DFT results

crystal, space group, system, functional, remark, top zone-centre optical mode [cm-1], experimental value
Mg3 O8 Si2 Zn1, R-3m, with the lattice vectors of Mg₃ZnGe₂O₈, DFT (r2SCAN), without LO-TO splitting, 774, -
beta-gallium monosulfide, -, -, HSE06+D3, without LO-TO splitting, 370, "highest zone-centre phonon = 359 cm⁻¹ (layered hexagonal, Raman spectroscopy)"
Cd5Se4Te, R3m, -, Stillinger-Weber (force field), without LO-TO splitting, 254, -
Sr2PtH4, I4/mmm, +1% biaxial strain in the (001) plane, hybrid DFT (HSE06), without LO-TO splitting, 2055, -
Cu2 Rb1 S4 V1, Ama2, shear strain of +6.75% between the [100] and [010] directions, DFT (r2SCAN), without LO-TO splitting, 484, -
L12 TiIr3, Pm-3m, at 2 GPa, PET-OMAD-S (machine-learned potential), without LO-TO splitting, 213, -
Ag2 B1 Li6, Fm-3m, -, DFT-PBEsol, without LO-TO splitting, 582, -
InGaO3, R32, -, DFT (r2SCAN), without LO-TO splitting, 647, -
Ca2 Eu1 Zn2, Cmmm, -, MACE-MPA-0 (machine-learned potential), without LO-TO splitting, 165, -
CsI2, C2/m, -, hybrid DFT (HSE06), without LO-TO splitting, 170, -
ordered In₂S₂.₅Te₀.₅, C2/m, -, rev-vdW-DF2, without LO-TO splitting, 323, -
Ni5 V1, Cmmm, -, DFT-PBEsol, without LO-TO splitting, 289, -
Al1 Ga1 O8 V2, C2/m, -, DFT (r2SCAN), without LO-TO splitting, 978, -
C1 Si2, I-4m2, -, DFT-PBEsol, without LO-TO splitting, 732, -
Y3GaInN5, Imm2, -, DFT-PBEsol, without LO-TO splitting, 606, -
Cs1 O3 Rb1 Sn2, R-3m, pressurized to 3 GPa, DFT (r2SCAN), without LO-TO splitting, 723, -
Br2 Cd1 F2 Rb2, I4/mmm, with the lattice vectors of Rb₂CdF₂Cl₂, WC, without LO-TO splitting, 329, -
Pb5S2Se3, R-3m, -, DFT-PBEsol, without LO-TO splitting, 223, -
Rh5 Zn1, P4/mmm, -, hybrid DFT (HSE06), without LO-TO splitting, 237, -
ferroelectric lithium metaniobate, R3c, under biaxial strain of -2% in the (0001) plane, DFT (r2SCAN), without LO-TO splitting, 897, "unstrained LiNbO3 (R-3): highest zone-centre phonon = 738 cm⁻¹ (powder, Raman scattering)"
ScInCdSe3, Cmcm, -, MACE-MPA-0 (machine-learned potential), without LO-TO splitting, 228, -
Cd2 Mg2 Se1 Te3, R3m, -, DFT-PBEsol, without LO-TO splitting, 276, -
antifluorite dilithium telluride, Fm-3m, under biaxial strain of -1.5% in the (001) plane, hybrid DFT (HSE06), without LO-TO splitting, 315, -
Cd3 Hg2 S6 Zn1, P3m1, -, hybrid DFT (HSE06), without LO-TO splitting, 321, -